Simulation summary

BiInAsP (P3m1), 3/3 superlattice / PET-OMAD-S (machine-learned potential) / V/N 23.4 Å³ per atom
CsLuTe2 (R-3m) / r2SCAN / V/N 38.4 Å³ per atom
AgIn3Sb2Se2 (P-4m2) / PBEsol / V/N 30.9 Å³ per atom
FeCoNi2 (Pmm2) / PBEsol / V/N 10.6 Å³ per atom
ZrPdPtGe2 (I-4m2) / BEEF-vdW / V/N 17.7 Å³ per atom
Ir3SiGe (P2/c), 2 + 2 superlattice / r2SCAN / V/N 14.8 Å³ per atom
NaTaO3 (R3c) / HSE06 / V/N 11.9 Å³ per atom [experiment: NaTaO3 (Pnma): volume = 12.54 Å³/atom (diffraction)]
Ga2AlInSe2S2 (P3m1), 1/1 superlattice / HSE06+D3 / V/N 24.8 Å³ per atom
LuTaS4 (P2/m) / r²SCAN+D3(BJ) / V/N 22.2 Å³ per atom
Cu2Ni2InSb (Imm2), 1 + 1 superlattice / PBEsol / V/N 14.2 Å³ per atom
YAgTe2 (P-3m1) / PET-OMat-S (machine-learned potential) / V/N 29.0 Å³ per atom
CaCdP (C2/m) / PET-OMat-S (machine-learned potential) / V/N 24.7 Å³ per atom
Ba2Ag4Zn2SiGe (Pmn21), 2 + 2 superlattice / HSEsol / V/N 22.4 Å³ per atom
zinc blende SiSn / WC / V/N 26.9 Å³ per atom
HfTiCr4 (Pmma), 2/2 superlattice / r²SCAN+rVV10 / V/N 13.8 Å³ per atom
copper antimony ditelluride (R-3m) / r2SCAN / V/N 35.6 Å³ per atom
Ba2Ca2SeSTe2 (Pm), 1/1 superlattice / r2SCAN / V/N 33.6 Å³ per atom
NbSnAs (P4/nmm) / PET-OMat-S (machine-learned potential) / V/N 20.3 Å³ per atom
Zr3Ta3AlIr (R32), 2/2 superlattice / MACE-MPA-0 (machine-learned potential) / V/N 18.7 Å³ per atom
Mg3ZnSe2Te2 (Pmm2) / r²SCAN+D4 / V/N 28.5 Å³ per atom
Mo6AlPt (P-4m2), 2 + 2 superlattice / EAM (force field) / V/N 16.2 Å³ per atom
SnAu (P6/mmm), 1/1 superlattice / PBEsol / V/N 22.2 Å³ per atom [experiment: SnAu (P63/mmc): volume = 22.35 Å³/atom (diffraction)]
Sc4As2BiSb (R-3m), 1/1 superlattice / r2SCAN / V/N 23.3 Å³ per atom
ZrTa3Al2 (Fmm2) / SevenNet-0 (machine-learned potential) / V/N 18.0 Å³ per atom
Hf2CuPd (P4mm), 1/1 superlattice / rSCAN / V/N 17.3 Å³ per atom
LaSc3P4 (Cmmm) / PBEsol / V/N 20.3 Å³ per atom
IrPtAl2 (R-3m), 2/2 superlattice / PBEsol / V/N 13.9 Å³ per atom
Ni2Pd3Au (Cmmm) / EAM (force field) / V/N 14.1 Å³ per atom
Sc4Co3Ga (P4/mmm) / SOGGA11 / V/N 17.2 Å³ per atom
Y6Ru4ZnCd (P4/mmm), 1/1 superlattice / PET-OMAD-S (machine-learned potential) / V/N 20.4 Å³ per atom
Cs2LaScCd2S6 (Amm2), 2/2 superlattice / PET-OMat-S (machine-learned potential) / V/N 29.9 Å³ per atom
Nb2Pd3Pt3 (Pmmm), 1/1 superlattice / r²SCAN+D3(BJ) / V/N 15.2 Å³ per atom